Computed values

PBE gives the (111) antifluorite K2PtCl6 surface (17.3 Å film) an ionisation energy of 6.7 eV. rev-vdW-DF2 predicts that a neutral Mo-on-Ti antisite in TiMoS2Se2 (P3m1) (24-atom cell) has a DOS within ~0.4 eV of EF of 0.357 states/eV per atom. PBEsol predicts that the (11-20) MoP surface (P-6m2, hexagonal) (4.9 Å film) (remark: doubtful) has a DOS within ~0.2 eV of EF of 0.396 states/eV per atom. PBE gives a (010) film of Ta2O5 (about 13 Å thick, with S for the outermost O) a DOS within ~0.2 eV of EF of 0.539 states/eV per atom. PBEsol gives the (11-20) CoAl2 surface (P-3m1, trigonal) (6.9 Å film) a γ_surf of 1.8 J/m2. r²SCAN predicts that a neutral native Si interstitial in ordered Ge1.5Si1.5N4 (R3, rhombohedral) (28-atom cell, from the pure elements) (remark: doubtful) has an energy of formation of 7.4 eV. EAM (force field) predicts that the (100) WMo5 surface (C2/m, monoclinic) (11.5 Å film) has a γ_surf of 2.5 J/m2. PBE predicts that Cd2MnS3 (P3m1, trigonal) (remark: not the ground state) has a modulus of rigidity (Hill average) of 17.25 GPa, a Hill Young's modulus EH of 46.88 GPa, an elastic modulus C11 of 84.16 GPa and an elastic modulus C12 of 44.41 GPa. PBE gives the (010) InGa2As3 surface (Imm2, orthorhombic) (6.2 Å film) an ionisation energy of 5.0 eV. PBE+D3(BJ) predicts that a neutral Hf vacancy in HfTe2 (P-3m1, trigonal) (27-atom cell) has a mean outward displacement of first-shell atoms from the defect site of -0.014 Å and a max. displacement of host atoms of 0.030 Å. PBE predicts that a neutral As vacancy in InAs (32-atom cell) has a mean outward displacement of first-shell atoms from the defect site of -0.232 Å and a max. displacement of host atoms of 0.232 Å. PBEsol gives MgSc3Ag4 (Im-3m, cubic) (remark: doubtful: it includes the strain energy of another functional's geometry) an enthalpy of mixing ΔH_mix from the Pm-3m end members ScAg and MgAg of 22.29 meV/atom. r²SCAN gives a neutral Si vacancy (site 2 of 2) in MoSiC2 (P3m1, trigonal) (32-atom cell, from the pure elements) an energy of formation of 6.4 eV. PBE gives Ba3Zn2As4 (C2/m, monoclinic) a formation energy from the elements of -0.9 eV per atom. r²SCAN predicts that the (11-20) ordered In0.5Al0.5N surface (P3m1, trigonal) (8.3 Å film) has an ionisation energy of 5.4 eV. r²SCAN gives the (110) rutile TiO2 surface (6.4 Å film) an ionisation energy of 7.9 eV. As measured, the (110) surface of TiO2 (P42/mnm) has an ionisation energy of 8.2 eV ((110) face).